r²SCAN+SOC gives MnPd5 [Cmmm] a net magnetic moment μ of 0.93 μB/atom.

DFT-LDA predicts that the Ti-Cr-Ni-Al compound TiCrNiAl [F-43m, #216] (+1.2% axial strain in the [001] direction) has a net magnetic moment μ of 0.66 μB/atom.

r²SCAN+SOC predicts that L21 Co2GaMn has a net magnetic moment μ of 1.09 μB/atom. Measurements on it find a saturation moment per atom of 1.012 μB (L21 full Heusler (Cu2MnAl type), magnetometry).

DFT (r2SCAN) gives the Mn-Pt compound MnPt5 [Cmmm, #65] (under biaxial strain of +1% in the (010) plane) a net magnetic moment μ of 0.87 μB/atom.

r²SCAN+SOC predicts that the Co-Pt-Ni compound CoPt2Ni [P2/m, #10] has a net magnetic moment μ of 0.84 μB/atom.

DFT (PBEsol) predicts that TiAu2 [I4/mmm] (-2.4% biaxial strain in the (100) plane) has a net magnetic moment μ of 0.08 μB/atom.

PBEsol0 gives rhombohedral BiFeO3 [R3c] (-1% biaxial strain in the (0001) plane) a net magnetic moment μ of 0.00 μB/atom. As measured, BiFeO3 (perovskite) has a saturation moment per atom of 0.01 μB (in a saturating field, 5 K, weak ferromagnetism of canted antiferromagnet, epitaxial film, SQUID magnetometry).

hybrid DFT (HSE06) gives nickel cobalt sulfide (NiCoS2) [R-3m, #166] a net magnetic moment μ of 0.25 μB/atom.

rSCAN gives magnesium vanadium oxide (MgVO3) [Cmcm, #63] (-3% axial strain in the [001] direction) a net magnetic moment μ of 0.20 μB/atom.

TM predicts that the Nb-Ag-Co compound NbAgCo4 [F-43m, #216] (remark: doubtful) has a net magnetic moment μ of 0.68 μB/atom.

DFT (PBEsol) gives the Rh-Au compound RhAu [I41/amd, #141] (using the RhPt cell parameters) a net magnetic moment μ of 0.26 μB/atom.

BLYP gives CrMn2Ga [Fm-3m] (-1.2% biaxial strain in the (001) plane) a net magnetic moment μ of 0.90 μB/atom.

N12 gives FeRh2In [P4/mmm] (-1.5% uniaxial strain along [100]) a net magnetic moment μ of 1.03 μB/atom.

BLYP gives CN2Ni [Cmcm, #63] a net magnetic moment μ of 0.00 μB/atom.

HSE06+D3(BJ) gives zirconium vanadium bromide (ZrVBr6) [P-31m, #162] (at p = 4.5 GPa) a net magnetic moment μ of 0.00 μB/atom.

LAK predicts that Heusler FeCo2Ge [Fm-3m] has a net magnetic moment μ of 1.50 μB/atom. In experiments on it, the saturation moment per atom is 1.427 μB (polycrystal, 1.8 K, VSM).